{"compound": "TiMnPtAl", "space_group": "F-43m", "system": "(110) surface, 4.2 Å film", "method": "HSE06 hybrid DFT", "remark": "doubtful", "net magnetic moment μ [Bohr magnetons per atom]": 0.69}
{"compound": "ordered Mg0.375Cd0.25Zn0.375Se", "space_group": "No. 6", "system": "Hg_Zn center (site 2 of 3), substituted fraction x = 1/6", "method": "N12", "remark": "doubtful: it includes the strain energy of another functional's geometry", "ΔE_sub [eV]": 0.86}
{"compound": "CoTeBr", "space_group": "No. 8", "method": "r2SCAN+rVV10", "theoretical largest eigenvalue gap in the neighborhood of the Fermi level [eV]": 0.944, "theoretical highest occupied to lowest unoccupied eigenvalue gap [eV]": 0.944}
{"compound": "MnAu7In2Sb2", "space_group": "No. 139", "system": "Va_In^0 center, 24 atoms per supercell", "method": "DFT (PBEsol)", "remark": "not the ground state", "mean density of states in a window of roughly ±0.4 eV centred on E_F [states/eV per atom]": 0.443, "near-E_F spin polarization [%]": -8.88, "total spin magnetic moment of the cell [μ_B]": 8.906, "maximum local spin moment [μ_B]": 4.148}
{"compound": "In5NP3As(11-20)", "space_group": "No. 160", "system": "8.1 Å thick film", "method": "DFT (PBEsol)", "conduction band minimum below the vacuum level [eV]": 4.41}
{"compound": "Mg2TiSn", "space_group": "No. 123", "method": "r2SCAN meta-GGA", "cell length a [angstrom]": 4.232, "lattice constant c [angstrom]": 4.408}
{"compound": "Mg2RhCoSb2", "space_group": "Ibam", "method": "PBEsol+DMFT", "maximum dynamically screened moment of a d shell in the paramagnetic state [μ_B]": 0.632, "largest instantaneous d-shell moment m_inst [μ_B]": 1.440, "quasiparticle mass enhancement": 1.822}
{"compound": "CaTaN2(10-10)", "space_group": "No. 166", "system": "4.5 Å thick film", "method": "r2SCAN meta-GGA", "γ_surf [J m-2]": 2.64}
{"compound": "VNiSi(100)", "space_group": "No. 62", "system": "8.9 Å thick film", "method": "DFT (PBEsol)", "work function Φ [eV]": 4.83}
{"compound": "Rb3NaMo2O8", "space_group": "P-3m1", "system": "Ta substituting for Mo, 1 in 6", "method": "r2SCAN meta-GGA", "ΔE_sub [eV]": 0.82}
{"compound": "LuAg2O4", "space_group": "No. 88", "method": "SevenNet-0 (machine-learned potential)", "single-crystal elastic constant C44 [GPa]": 38.51, "largest normal-mode wavenumber at the simulation cell's Brillouin-zone center [cm^-1]": 549.1, "ν (Hill average)": 0.338, "longitudinal sound velocity v_l (polycrystalline) [km s⁻¹]": 4.488, "transverse acoustic velocity v_T in polycrystalline form [km s⁻¹]": 2.221, "elastic Debye temperature θ_D [K]": 321.5}
{"compound": "CaV3Sb4", "space_group": "No. 69", "system": "Sn_Sb center (6-fold site), substituted fraction x = 1/16", "method": "DFT (PBEsol)", "ΔE_sub [eV]": -0.15}
{"compound": "Sr2Pt4AlSi3", "space_group": "No. 115", "system": "Va_Pt^0 center (site 3 of 3), 30 atoms per supercell", "method": "r2SCAN+SOC", "mean density of states in a window of roughly ±0.4 eV centred on E_F [states/eV per atom]": 0.423}
{"compound": "CrPS4", "space_group": "No. 12", "method": "rev-vdW-DF2", "maximum local spin moment [μ_B]": 2.773, "measured": "ordered moment 2.8 μB (for Cr, give or take 0.1, at 3 K, by neutron diffraction, on a powder)"}
{"compound": "FeCoPt2", "space_group": "I4/mmm", "system": "(100) surface, 3.8 Å film", "method": "DFT (PBEsol)", "mean density of states in a window of roughly ±0.2 eV centred on E_F [states/eV per atom]": 1.016, "near-E_F spin polarization [%]": -64.02, "maximum local spin moment [μ_B]": 3.152}
{"compound": "ordered FeIn0.5Ga1.5Se4", "space_group": "No. 5", "method": "DFT (PBEsol)", "net magnetic moment μ [Bohr magnetons per atom]": 0.57}
{"compound": "Pd6AuSn12", "space_group": "No. 148", "system": "Au_i^0 center, 38 atoms per supercell", "method": "TM", "remark": "doubtful", "mean density of states in a window of roughly ±0.4 eV centred on E_F [states/eV per atom]": 0.447}
{"compound": "AgFeS2O8", "space_group": "No. 12", "method": "PBEsol+DMFT", "remark": "not the ground state", "maximum dynamically screened moment of a d shell in the paramagnetic state [μ_B]": 4.740, "largest instantaneous d-shell moment m_inst [μ_B]": 4.765}
{"compound": "Sr2Pd4Zn3Al", "space_group": "No. 115", "method": "optB88-vdW", "mean density of states in a window of roughly ±0.4 eV centred on E_F [states/eV per atom]": 0.415}
{"compound": "Y8SbTe4Se3", "space_group": "No. 166", "system": "Va_Se^0 center, 32 atoms per supercell", "method": "rev-vdW-DF2", "mean density of states in a window of roughly ±0.4 eV centred on E_F [states/eV per atom]": 0.534}
{"compound": "Ag2PbBr4", "space_group": "No. 12", "method": "HSE03", "theoretical minimum direct band gap [eV]": 3.551}
{"compound": "D019 Fe3Ge", "space_group": "No. 194", "method": "PBEsol+DMFT", "maximum dynamically screened moment of a d shell in the paramagnetic state [μ_B]": 1.320, "largest instantaneous d-shell moment m_inst [μ_B]": 2.110}
{"compound": "BaCu2P2(100)", "space_group": "No. 139", "system": "7.9 Å thick film", "method": "DFT (PBEsol)", "remark": "doubtful", "mean density of states in a window of roughly ±0.2 eV centred on E_F [states/eV per atom]": 0.506}
{"compound": "YRh4Ga2Al(10-10)", "space_group": "No. 166", "system": "6.2 Å thick film", "method": "HSE12s", "remark": "doubtful: it includes the strain energy of another functional's geometry", "γ_surf [J m-2]": 1.83}